When C10H20CdN10O10 in P-1 is calculated with r2SCAN+rVV10, the atomic volume is 9.1 Å^3/atom.

When C19H11Cl2F3N4O in Cc is calculated with r2SCAN+rVV10, the atomic volume is 11.3 Å^3/atom.

We ran r²SCAN on Mg5Pd6Al in Immm and found that its atomic volume is 15.4 Å^3/atom.

When Ti5NiZn4 in P4/mmm is calculated with r²SCAN, the atomic volume is 15.0 Å^3/atom.

When Ba4N2BrCl in R-3m is calculated with r2SCAN+rVV10, the atomic volume is 28.0 Å^3/atom.

When Ta6Rh5Ir in Immm is calculated with r²SCAN, the atomic volume is 15.7 Å^3/atom.

We ran r2SCAN+rVV10 on C2H2BrN3Zn in P21/c and found that its atomic volume is 14.6 Å^3/atom. When it is measured, the volume is 15.06 Å³/atom (90 K, diffraction).

We ran r²SCAN on Ba2Ag5Zn3 in P-4m2 and found that its atomic volume is 23.6 Å^3/atom.